orthorhombic PdAuBi4Sb4 [C222, No. 21] by PBEsol => mass density 10.07 g/cc, average nearest-neighbour interatomic distance 2.853 Å, a-axis lattice constant 6.482 Å, b 12.41 Å, length of lattice vector c 6.672 Å, average Bi-site bond length (4 nearest neighbors) 3.052 Å
ZrSSe [P63mc], on the lattice of MoSSe by PBE+D3(BJ) => average nearest-neighbour interatomic distance 2.530 Å, average Zr-site bond length (6 nearest neighbors) 2.563 Å
ScZnInO4 [R3m] by PBE => a-axis lattice constant 3.437 Å, length of lattice vector c 26.86 Å, mass density 5.241 g/cc, average nearest-neighbour interatomic distance 2.055 Å, shortest O–X distance (X in the first shell) 1.985 Å, d_max from O to its first coordination shell 2.260 Å
orthorhombic B3N2As [Imm2, No. 44] by PBEsol => calculated band gap 0.00 eV
δ-WN [P-6m2], +1% uniaxial strain along [1-100] by PET-OMat-S (machine-learned potential) => softest optical mode frequency at q = 0 (negative if unstable) 324.5 1/cm
orthorhombic bismuth(III) oxide [Fdd2, No. 43], +2% biaxial strain in (010), no Poisson relaxation by PBEsol => calculated E_g^dir 1.957 eV; vs observed: unstrained Bi2O3 (β, tetragonal, P-421c): band gap 2.58 eV
wurtzite cadmium telluride [P63mc, No. 186] by MACE-MPA-0+D3(BJ) (machine-learned potential) => single-crystal elastic constant C44 8.67 GPa, ν (Hill average) 0.376, v_L (polycrystal) 3.021 km s⁻¹, transverse elastic wave velocity in the polycrystal 1.345 km s⁻¹, Debye temperature from elastic wave velocities 137.9 K; vs observed: CdTe (F-43m): Poisson's ratio 0.4; CdTe (zincblende, F-43m): longitudinal speed of sound 3.4 km/s (300 K), transverse speed of sound 1.7 km/s (300 K), Debye temperature 160 K (calorimetric, low-temperature limit)
rhombohedral La2TiInO6 [R-3, No. 148] by PBE => largest single-site spin moment (m_max) 0.863 μB
trigonal TiCrAlC [P-3m1, No. 164], -2% (0001) biaxial strain by PBE => a-axis lattice constant 2.903 Å, length of lattice vector c 13.29 Å, mass density 4.753 g/cc, average nearest-neighbour interatomic distance 2.179 Å, shortest Cr–X distance (X in the first shell) 1.974 Å, d_max from Cr to its first coordination shell 1.974 Å
WMoS4 [Pm] by PBE+D3(BJ) (remark: doubtful) => electron effective mass m* 0.61 m_e
hexagonal Hf2Al3C4 [P63/mmc, No. 194], +5.4% shear, axes [0001] and [1-100] by r2SCAN+SOC => calculated band gap 0.00 eV
Co [Fd-3m] by PBE => a-axis lattice constant 6.503 Å, mass density 8.542 g/cc, average nearest-neighbour interatomic distance 2.431 Å; vs observed: Co (P63/mmc): density 8.71 g/cm³ (printed as specific gravity)
monoclinic GST [Cm, No. 8], uniaxial strain ε = +1.5% along [001] by PET-MAD-S 1.6 (machine-learned potential) => E_strain 1.072 meV/atom, uniaxial stress (tension positive) 0.729 GPa
monoclinic Mg4Zn3O7 [Cm, No. 8], uniaxial strain ε = -1.5% along [001] by PBEsol => electron effective mass m* 0.28 m_e
GaAlNP [P3m1] by SevenNet-0 (machine-learned potential) => cell volume per atom 15.1 A^3/atom
trigonal ordered Sn0.5Ge0.5 [P3m1, No. 156], +2.4% (0001) biaxial strain by PBEsol => electronic density of states near the Fermi level (within about 0.2 eV) 0.106 states/eV per atom, E_strain 10.06 meV/atom, average in-plane stress (tensile positive) 2.428 GPa
trigonal CuCd3Zn2O6 [P3m1, No. 156] by MACE-MPA-0 (machine-learned potential) => cell volume per atom 14.5 A^3/atom
tetragonal Sr2GaNbO6 [P4/mmm, No. 123], +3.6% shear, axes [100] and [001] by PET-OMat-S (machine-learned potential) => E_strain 4.416 meV/atom, τ 3.025 GPa
B1 yttrium monoselenide by SCAN => electronic density of states near the Fermi level (within about 0.2 eV) 0.492 states/eV per atom, average electron speed at the Fermi level 8.582 10⁵ m/s
TiRuO4 [P21/c] by LDA => electronic density of states near the Fermi level (within about 0.4 eV) 0.692 states/eV per atom, largest single-site spin moment (m_max) 0.013 μB
Fe2IrCu5 [I4/mmm], at 8 GPa by PBE => a-axis lattice constant 5.119 Å, length of lattice vector c 7.296 Å, mass density 10.80 g/cc, average nearest-neighbour interatomic distance 2.560 Å, average Cu-site bond length (12 nearest neighbors) 2.566 Å
monoclinic ordered HfSnS3.5Te0.5 [Cm, No. 8], at 6 gigapascals by rev-vdW-DF2 => cell volume per atom 21.9 A^3/atom
gamma′-Fe4C [Pm-3m, No. 221], uniaxial strain ε = +0.8% along [110] by PBE => net magnetic moment μ 1.63 μ_B/atom
trigonal ordered WS0.25Se1.75 [P3m1, No. 156] by PET-MAD-S 1.6+D3(BJ) (machine-learned potential) => cell volume per atom 20.4 A^3/atom
rock-salt ZnO [Fm-3m], -0.8% biaxial strain in the (001) plane by PET-OMat-S (machine-learned potential) => cell volume per atom 10.2 A^3/atom; vs observed: unstrained ZnO (P63mc): volume 11.90 Å³/atom (293 K, diffraction)
CsI [Fm-3m], +3% biaxial strain in the (001) plane, other dimensions held by PBEsol (remark: without LO-TO splitting) => maximum zone-center phonon frequency (no LO-TO splitting) 64 1/cm; vs observed: unstrained CsI (Pm-3m): highest zone-centre phonon 63.71 cm⁻¹ (measured phonon dispersion)
RuCoAgAl [F-43m], on the lattice of RuRhAgAl by PBE => electronic density of states near the Fermi level (within about 0.2 eV) 1.127 states/eV per atom, average electron speed at the Fermi level 2.391 10⁵ m/s, spin polarisation of the electronic states near the Fermi level -68.72 %, largest single-site spin moment (m_max) 1.434 μB, unscreened plasma energy averaged over polarisation directions 4.370 eV, directionally averaged resistivity–mean free path product 9.781 10⁻¹⁶ Ω m²
trigonal HfWTaC3 [P3m1, No. 156] by PBEsol => mass density 14.50 g/cc, average nearest-neighbour interatomic distance 2.214 Å, a-axis lattice constant 3.153 Å, length of lattice vector c 7.705 Å, average Hf-site bond length (6 nearest neighbors) 2.273 Å
B2 MgTl [Pm-3m] by PBEsol => electronic density of states near the Fermi level (within about 0.2 eV) 0.372 states/eV per atom, average electron speed at the Fermi level 13.42 10⁵ m/s, unscreened plasma energy averaged over polarisation directions 9.176 eV, directionally averaged resistivity–mean free path product 8.481 10⁻¹⁶ Ω m²
monoclinic ordered Zr0.25Ti0.75Si [Pm, No. 6] by r²SCAN => electronic density of states near the Fermi level (within about 0.2 eV) 0.277 states/eV per atom
orthorhombic LuVIn [Fmm2, No. 42], -0.75% (010) biaxial strain by MACE-MPA-0 (machine-learned potential) => cell volume per atom 21.3 A^3/atom
Cu [Fm-3m] by SevenNet-0 (machine-learned potential) => cell volume per atom 11.8 A^3/atom; vs observed: volume 11.49 Å³/atom (180 K, diffraction)